Calculated properties

1. C54 TiGe2 (space group Fddd), -2.25% biaxial strain in the (001) plane: GGA-PBEsol atomic volume 15 Å^3/atom [measured: unstrained TiGe2 (Fddd): volume = 15.97 Å³/atom (diffraction)]
2. gallium aluminum phosphide (GaAlP<sub>2</sub>) (space group P3m1): GFN1-xTB (tight binding) atomic volume 22 Å^3/atom
3. indium nitride (InN): PBE+D3(BJ) atomic volume 16 Å^3/atom [measured: volume = 15.39 Å³/atom (diffraction)]
4. Hf<sub>5</sub>C<sub>2</sub>N<sub>3</sub> (space group R-3m), +1.2% biaxial strain in the (0001) plane: GGA-PBE atomic volume 12 Å^3/atom
5. Hf<sub>3</sub>SSe<sub>5</sub> (space group P3m1): r²SCAN+rVV10 atomic volume 25 Å^3/atom
6. hafnium titanium aluminum carbide (Hf<sub>3</sub>TiAl<sub>2</sub>C<sub>2</sub>) (space group P-3m1), +1.5% biaxial strain in the (0001) plane: GGA-PBE atomic volume 16 Å^3/atom
7. GeSi4 (space group R3m): Tersoff (force field) atomic volume 21 Å^3/atom
8. ZrGeO4 (space group I41/a), +1.2% biaxial strain in the (110) plane: PET-MAD-S 1.6 (machine-learned potential) atomic volume 11 Å^3/atom [measured: unstrained ZrGeO4 (I41/a): volume = 10.41 Å³/atom (diffraction)]
9. intermetallic V<sub>2</sub>ZnAl (space group P4/mmm): GGA-PBEsol atomic volume 13 Å^3/atom
10. Hg<sub>5</sub>Se<sub>2</sub>Te<sub>3</sub> (space group I-4m2): r²SCAN atomic volume 33 Å^3/atom
11. intermetallic Fe<sub>3</sub>Co<sub>2</sub>Ni (space group P-3m1), +1.5% biaxial strain in the (0001) plane: GGA-PBEsol atomic volume 11 Å^3/atom
12. PdNi3Si4 (space group Pm): GGA-PBEsol atomic volume 13 Å^3/atom